Computed values

rock-salt ScN [Fm-3m]
functional: PW91
remark: without LO-TO splitting
highest-frequency Γ mode without LO–TO splitting: 290 1/cm
measured: ScN (Fm-3m): highest zone-centre phonon = 340.7 cm⁻¹ (film, spectroscopic ellipsometry)

W2Se3S, sheet, +1.2% biaxial strain in its plane
functional: HSE06@PBE
remark: doubtful
ionisation energy: 5.3 eV

SrCr2BiO6 [R3]
functional: PBE+U
heat of formation: -2.3 eV per atom

Li4AgF5 [C2/m], +1.5% isotropic strain within the (001) plane
functional: GGA-PBEsol
remark: doubtful
hole effective mass (harmonic mean over directions): 7.569 m₀

PtNi3Si4 [Pmc2_1], +3% isotropic strain within the (001) plane
functional: PET-MAD-S 1.6 (machine-learned potential)
E_strain: 14.27 meV per atom
average in-plane stress (tensile positive): 5.706 GPa

In2Al2PBi3 [Pmm2], -2.4% isotropic strain within the (010) plane
functional: MACE-MPA-0 (machine-learned potential)
E_strain: 7.498 meV per atom
average in-plane stress (tensile positive): -1.558 GPa

Bi2RuFeO6 [C2/m], at 4.5 GPa
functional: r²SCAN
electronic DOS in a window of about ±0.2 eV centered on the Fermi energy: 0.306 states/eV per atom
spin polarization near the Fermi level: -84.64 %
maximum local spin moment: 3.989 Bohr magnetons

zinc-blende AlSb, -1.5% isotropic strain within the (001) plane
functional: DFT-LDA
electron band mass: 0.30 m₀
measured: unstrained AlSb (F-43m): electron mass = 0.39 m_e (300 K)

InGa5P3As3 [P3m1]
functional: r²SCAN
heat of formation: -0.4 eV per atom

Ga3AlPAs3 [Cm]
functional: PBE0@PBE
theoretical Eg (direct): 2.400 eV

HfS2, sheet, on the lattice of TaS2
functional: GGA-PBE
E_vac − E_CBM: 5.5 eV

InGaAlP3 [Imm2]
functional: PET-OMAD-S (machine-learned potential)
lowest zone-center optical phonon frequency (negative if imaginary): 67.72 1/cm

In4Al2N5P [Cm], +2.4% isotropic strain within the (001) plane
functional: GGA-PBEsol
atomic volume: 15 A^3/atom

HfNbP2 [P6_3mc]
functional: GGA-PBEsol
electronic DOS in a window of about ±0.4 eV centered on the Fermi energy: 0.451 states/eV per atom
relative energy E_rel (reference: P-6m2 ordering): 8.110 meV per atom

Cu5NiSn2 [Pmm2], +2.4% axial strain in the [001] direction
functional: r²SCAN
longest Cu bond length in the first coordination shell: 3.067 Å
mean transverse strain ε_trans: -0.759 %

NaLi5Bi2 [P3m1], lattice fixed to that of NaLi5Sb2
functional: GW (G0W0 from PBE)
theoretical Eg (direct): 1.323 eV

cubic perovskite CaTiO3
functional: PET-OMat-S (machine-learned potential)
B0: 173 GPa
measured: CaTiO3 (Pnma): bulk modulus = 167.1 GPa (polycrystal, pulse-echo ultrasonics)

cubic SrTiO3 [Pm-3m], +3% biaxial strain in the (001) plane
functional: PET-OMat-S (machine-learned potential)
lowest zone-center optical phonon frequency (negative if imaginary): -260.9 1/cm

Li2In2Sn2Sb3As [Fmm2]
functional: SevenNet-l3i5 (machine-learned potential)
atomic volume: 31 A^3/atom

omega-Hf
functional: DFT-LDA
electronic DOS in a window of about ±0.2 eV centered on the Fermi energy: 0.835 states/eV per atom
average Fermi velocity: 3.582 10⁵ m/s

TiNb2Mo5 [Cm]
functional: SCAN
remark: doubtful: it includes the strain energy of another functional's geometry
heat of formation: -0.1 eV per atom

CoNiSi4 [C2/m], shear strain of +4.5% between the [010] and [001] directions
functional: PET-MAD-S 1.6 (machine-learned potential)
E_strain: 6.959 meV per atom
shear component of the stress tensor: 3.910 GPa

Tl5RbCl5Br [Pmmm], -1.6% isotropic strain within the (001) plane
functional: PET-OMat-S (machine-learned potential)
E_strain: 1.555 meV per atom
average in-plane stress (tensile positive): -0.445 GPa

GaAlPAs [P3m1], +1% isotropic strain within the (0001) plane
functional: PET-OMat-S (machine-learned potential)
E_strain: 2.273 meV per atom
average in-plane stress (tensile positive): 1.611 GPa